Tl2HfSe3 (P21/m): calculated and measured properties

Volume. Experiment gives 27.78 Å³/atom (296 K, diffraction). Calculations give 28.64 Å³/atom with PET-MAD-S 1.6 (machine-learned potential), 28.72 Å³/atom with DFT-r2SCAN, 28.89 Å³/atom with rVV10, 27.76 Å³/atom with r2SCAN+rVV10, 27.13 Å³/atom with DFT-PBEsol, 29.4 Å³/atom with DFT-HSE06 and 29.62 Å³/atom with DFT-PBE.